Simulation summary

formula	space group	case	functional	volume [Å³/atom]	measured
HgCd5S4Te2	R3	-	DFT (PBEsol)	27.7	-
rhombohedral YCl	R-3m	-	PET-OMAD-S (machine-learned potential)	28.0	-
α-V2O5	Pmmn	+3% biaxial strain in the (100) plane	DFT (PBEsol)	13.2	unstrained V2O5 (Pmmn): volume 12.65 Å³/atom (diffraction)
ZrGeO4	I41/a	-	r2SCAN meta-GGA	10.5	volume 10.41 Å³/atom (diffraction)
wurtzite InAs	P63mc	+0.8% uniaxial strain along [0001]	PET-MAD-S 1.6+D3(BJ) (machine-learned potential)	28.1	unstrained InAs (F-43m): volume 27.79 Å³/atom (diffraction)
beta-cristobalite-type GeO2	I-42d	-	DFT (PBEsol)	16.1	GeO2 (P42/mnm): volume 9.21 Å³/atom (diffraction)
tetragonal ordered Al0.5In0.5O	I4mm	-	DFT (PBEsol)	15.0	-
orthorhombic B2S3	Cmc21	under uniaxial strain of +0.5% in the [100] direction	r2SCAN+D3(BJ)	14.2	unstrained B2S3 (P21/c): volume 20.04 Å³/atom (diffraction)
tetragonal MoIr2Cu	I4/mmm	-	optB86b-vdW	14.0	-
orthorhombic Bi2Te2Se	Immm	-	DFT-LDA	32.0	-
trigonal ordered InSb0.75As0.25	P3m1	-	MS0	33.3	-
orthorhombic Co3Al2B2	Cmmm	-	HSEsol	9.3	-
Ni2Ge	P63/mmc	-2% biaxial strain in the (0001) plane	DFT-LDA	10.9	-
tetragonal TiTaGe	I4/mmm	-	AM05	16.6	-
TaN	P-62m	at 2 GPa	HISS	11.1	TaN (P-62m) at ambient pressure: volume 11.34 Å³/atom (diffraction)
2H-YCuO2	P63/mmc	-	BLYP	16.1	-
Rb2TlPO4	I-42m	-	SevenNet-l3i5+D3(BJ) (machine-learned potential)	19.6	-
monoclinic ordered In0.5Al0.5S	C2/c	-	HSE06 hybrid DFT	25.8	-
hexagonal SrPdZn	P-6m2	-	r2SCAN meta-GGA	24.0	-
triclinic CF5NS2	P-1	-	rVV10	14.7	volume 15.72 Å³/atom (diffraction)
tetragonal CaLuZn	I4mm	-	HSE06 hybrid DFT	27.7	-
CdI2-type SiS2	-	under uniaxial strain of -0.5% in the [11-20] direction	rev-vdW-DF2	18.1	unstrained SiS2 (I-42d): volume 21.34 Å³/atom (diffraction)
tetragonal ZnAl2Se4	P-42m	under uniaxial strain of -0.75% in the [110] direction	PBEsol+U	23.3	unstrained ZnAl2Se4 (I-4): volume 23.58 Å³/atom (diffraction)
orthorhombic NiGe	-	-	r2SCAN meta-GGA	13.3	volume 13.40 Å³/atom (diffraction)
orthorhombic CaLaPdZn2	Imm2	-	r2SCAN+SOC	22.4	-
wurtzite BeSe	P63mc	-	r2SCAN+D3(BJ)	17.0	-
tetragonal Ag2AlBO4	I-4	-	r2SCAN meta-GGA	10.9	-
tetragonal B2AsP	P-4m2	3/3 SL	GFN1-xTB (tight binding)	12.5	-
SrCaBi2O6	R3	-1.5% biaxial strain in the (10-10) plane	r2SCAN meta-GGA	15.0	-
cubic InN	-	-	DFT-LDA	15.0	InN (P63mc): volume 15.39 Å³/atom (diffraction)
rhombohedral CsNbO3	R3m	-	DFT (PBEsol)	14.8	CsNbO3 (P21/c): volume 18.67 Å³/atom (diffraction)
MgHgSn2P4	I-4	-	r2SCAN meta-GGA	25.2	-